Calculated properties

revPBE predicts that the (10-10) surface of ZrN in P63/mmc (11.0 Å film) has a N(E) within ~0.2 eV of E_F of 0.402 states/eV per atom.
DFT (PBEsol) predicts that the (010) surface of NbW in Cmme (9.1 Å film) has a N(E) within ~0.2 eV of E_F of 0.913 states/eV per atom.
In experiments on NiMnSb (F-43m), the ordered moment is 3.79 μB (for Mn, at 15 K, by polarised neutron scattering). DFT (r2SCAN) gives half-Heusler NiMnSb in F-43m a N(E) within ~0.2 eV of E_F of 0.256 states/eV per atom, an average band velocity magnitude at E_F of 8.244 10⁵ m/s, a spin polarization near the Fermi level of 67.34 % and a maximum site-projected spin moment of 3.888 μ_B.
DFT (LDA) predicts that VTaC2 (vanadium tantalum carbide) in P4/mmm, tetragonal has a N(E) within ~0.2 eV of E_F of 0.495 states/eV per atom and an average band velocity magnitude at E_F of 5.271 10⁵ m/s.
DFT (r2SCAN) gives a (110) slab of Cr3Si (chromium silicide) in Fm-3m, cubic (6.0 Å thick layer) (remark: doubtful) a N(E) within ~0.2 eV of E_F of 0.642 states/eV per atom, a spin polarization near the Fermi level of 24.38 % and a maximum site-projected spin moment of 2.728 μ_B.
DFT (PBE) predicts that a (11-20) slab of CoNiSi4 (cobalt nickel silicide) in R-3m, rhombohedral (3.8 Å thick layer) has a N(E) within ~0.2 eV of E_F of 0.507 states/eV per atom.
PBE+D3(BJ) predicts that a sheet of TaMoS4 in Pmmn (1 layer) has a N(E) within ~0.2 eV of E_F of 0.445 states/eV per atom.
DFT (r2SCAN) predicts that the (11-20) surface of delafossite PdCoO2 in R-3m (8.4 Å film) has a N(E) within ~0.2 eV of E_F of 0.276 states/eV per atom.